First-principles data

Fr6Te2SeS (P3)
functional: r²SCAN
remark: without LO-TO splitting
highest optical phonon frequency at Γ: 366 cm-1

K2NaAsBr2Cl4 (I4/mmm)
functional: r²SCAN
remark: without LO-TO splitting
highest optical phonon frequency at Γ: 279 cm-1

Y2AlInO6 (Cm), (100) biaxial strain, ε∥ = -3%, ε⊥ = 0
functional: HSE
remark: without LO-TO splitting
highest optical phonon frequency at Γ: 810 cm-1

In2O3 (C2/m)
functional: GGA-PBEsol
remark: without LO-TO splitting
highest optical phonon frequency at Γ: 624 cm-1
lab value: In2O3 (cubic bixbyite, Ia-3): highest zone-centre phonon = 636.2 cm⁻¹ (single crystal, 10 K, Raman spectroscopy)

MgTi2Cr (P4/mmm)
functional: GGA-PBEsol
remark: without LO-TO splitting
highest optical phonon frequency at Γ: 295 cm-1

RbScGeCl6 (P312)
functional: BLYP
remark: without LO-TO splitting
highest optical phonon frequency at Γ: 278 cm-1

CaF2-type nickel disilicide
functional: GGA-PBEsol
remark: without LO-TO splitting
highest optical phonon frequency at Γ: 330 cm-1

TiMoS3Se (P3m1), +2.25% uniaxial strain along [11-20], other dimensions held
functional: rVV10
remark: without LO-TO splitting
highest optical phonon frequency at Γ: 390 cm-1

ScPt (Cmcm)
functional: r²SCAN
remark: without LO-TO splitting
highest optical phonon frequency at Γ: 224 cm-1

CsNaOsO4 (I-4), constrained to the RbNaOsO4 lattice
functional: MACE-MPA-0 (machine-learned potential)
remark: without LO-TO splitting
highest optical phonon frequency at Γ: 860 cm-1

rock-salt scandium(III) nitride (Fm-3m), (110) biaxial strain, ε∥ = +3%, ε⊥ = 0
functional: PET-OMat-S (machine-learned potential)
remark: without LO-TO splitting
highest optical phonon frequency at Γ: 235 cm-1
lab value: ScN (Fm-3m): highest zone-centre phonon = 340.7 cm⁻¹ (film, spectroscopic ellipsometry)

In2GaAlP4 (P3m1), at 4 GPa
functional: GAM
remark: without LO-TO splitting
highest optical phonon frequency at Γ: 456 cm-1